First-principles data

| Crystal | Symmetry | Case | Functional | Remark | Result | measured |
|---|---|---|---|---|---|---|
| Li2RhIn | F-43m | - | DFT (PBEsol) | - | ΔH_f -0.36 eV atom⁻¹ | - |
| InGaSb2 | P3m1 | ε_biax = -2% in the (0001) plane | DFT-LDA | - | frequency of the lowest Γ-point optical mode (negative values denote imaginary frequencies) 30.36 cm^-1 | - |
| GeTiO3 | Pm-3m | - | DFT (r2SCAN) | - | frequency of the lowest Γ-point optical mode (negative values denote imaginary frequencies) -241.9 cm^-1 | - |
| NiAgCu2 | P4mm | - | DFT (r2SCAN) | - | average volume per atom 12.6 A^3/atom | - |
| Cs3As | P63/mmc | - | DFT (r2SCAN) | doubtful | DOS near E_F (about ±0.2 eV) 0.165 states/eV per atom | - |
| MnP-type PtSi | - | ε_biax = -2.4% in the (001) plane | DFT (PBEsol) | - | average volume per atom 14.5 A^3/atom | unstrained PtSi (Pnma): volume 14.95 Å³/atom (diffraction) |
| Ba2BiTaO6 | C2/m | - | DFT (PBE) | - | calculated band gap E_g 2.41 eV | Ba2BiTaO6 (R-3): band gap 3.2 eV (film, 40 nm, optical absorption) |
| Fe4SnSi3 | R3 | uniaxial [0001] strain of -0.5% | DFT (PBE) | - | ⟨ε_⊥⟩ 0.140 % | - |
| Pb2HgSeTe2 | P-3m1 | - | r2SCAN+SOC | - | average volume per atom 30.7 A^3/atom | - |
| Sc2GaN3 | P63/mmc | - | DFT (PBEsol) | - | volumetric mass density 4.488 g/cm^3; average nearest-neighbor distance ⟨d_NN⟩ 2.079 Å; a-axis lattice constant 3.600 Å; unit-cell edge length c 13.30 Å | - |
| Tl2NiPbTe4 | I-42m | - | DFT (PBEsol) | - | ΔH_f -0.08 eV atom⁻¹ | - |
| SiGe7 | P3m1 | - | LAK | - | average volume per atom 23.7 A^3/atom | - |
| VNbN2 | Pmm2 | - | DFT (PBEsol) | - | average volume per atom 9.5 A^3/atom | - |
| HfZr3O8 | P-4m2 | ε_biax = +3% in the (001) plane | DFT (PBE) | - | a-axis lattice constant 3.722 Å; unit-cell edge length c 10.43 Å; volumetric mass density 6.668 g/cm^3; average nearest-neighbor distance ⟨d_NN⟩ 2.104 Å; minimum distance from Hf to its nearest neighbors 2.098 Å; distance from hafnium to the furthest atom in its first coordination sphere 2.098 Å | - |
| In2SeS | Pmn21 | - | GW (G₀W₀@PBE) | - | calculated band gap E_g 1.95 eV | - |
| InGaTe2 | P3m1 | - | DFT-LDA | - | average volume per atom 30.8 A^3/atom | - |
| RbAuO2 | Cmcm | ε_biax = +0.8% in the (001) plane | DFT (PBEsol) | - | distance from rubidium to the furthest atom in its first coordination sphere 3.005 Å; strain perpendicular to the (001) plane -0.208 % | - |
| TiSiC2 | P63mc | -0.8% uniaxial strain along [0001] | GLLB-SC | - | calculated smallest valence-to-conduction band gap at the same k-point 2.063 eV | - |
| Ba3VMnO8 | R3m | - | DFT (PBEsol) | - | average volume per atom 15.5 A^3/atom | - |
| Ti3InO6 | R3 | - | DFT (PBE) | doubtful: it includes the strain energy of another functional's geometry | ΔH_f -2.60 eV atom⁻¹ | - |
| 2H-WS2 | P63/mmc | - | rev-vdW-DF2 | - | bulk modulus K 58 GPa | bulk modulus 61 GPa |
| InGa2AlAs4 | P-4m2 | - | PBE+D3(BJ) | - | effective mass of electrons 0.03 m_e | - |
| rhombohedral graphite (C) | R-3m | +2% biaxial strain in the (0001) plane, other dimensions held | GFN1-xTB (tight binding) | - | frequency of the lowest Γ-point optical mode (negative values denote imaginary frequencies) 782.7 cm^-1 | - |
| In3P2As | Imm2 | - | DFT (PBE) | doubtful | arithmetic mean of the Voigt and Reuss shear moduli 28.48 GPa; Young's modulus (Voigt–Reuss–Hill average) 72.63 GPa; Poisson's ratio ν_H in the Hill approximation 0.275; theoretical Vickers hardness (H_v, empirical model) 4.300 GPa; polycrystalline longitudinal sound velocity 4.369 km s⁻¹; polycrystalline transverse sound velocity 2.433 km s⁻¹ | - |
| SrPbHfTiO6 | Pmm2 | -3.6% strain along [100], no Poisson relaxation | DFT (PBE) | - | calculated smallest valence-to-conduction band gap at the same k-point 2.813 eV | - |
| YGa2AlAs4 | Pm | - | MACE-MPA-0 (machine-learned potential) | - | bulk modulus K 57 GPa | - |
| hcp Au | P63/mmc | ε_biax = +1.6% in the (11-20) plane | PBE+D3 | - | DOS near E_F (about ±0.2 eV) 0.306 states/eV per atom; average v_F 12.55 10⁵ m/s; average of the two in-plane principal stresses (tension taken as positive) 1.389 GPa | - |
| Li4AgCuBi2 | R3m | - | PBE+D3(BJ) | doubtful: it includes the strain energy of another functional's geometry | ΔH_f -0.34 eV atom⁻¹ | - |
| SnBrI | P3m1 | - | DFT-LDA | - | bulk modulus K 19 GPa | - |
| Ge2Si | P-3m1 | - | GFN1-xTB (tight binding) | - | average volume per atom 23.6 A^3/atom | - |
| HfZrN2 | C2 | - | DFT (r2SCAN) | - | DOS near E_F (about ±0.4 eV) 0.300 states/eV per atom | - |
| δ-NbN | - | constrained to the ZrN lattice | optB88-vdW | - | DOS near E_F (about ±0.2 eV) 0.573 states/eV per atom; arithmetic mean of the Voigt and Reuss shear moduli 86.82 GPa; Young's modulus (Voigt–Reuss–Hill average) 224.2 GPa; elastic stiffness constant C11 359.5 GPa; elastic stiffness constant C12 88.86 GPa; elastic stiffness constant C44 64.00 GPa | unstrained NbN (Fm-3m): shear modulus 165 GPa (Voigt average of elastic constants measured by neutron scattering), Young's modulus 400 GPa (sound velocity), C11 608 GPa (295 K, neutron scattering), C12 134 GPa (295 K, neutron scattering), C44 117 GPa (295 K, neutron scattering) |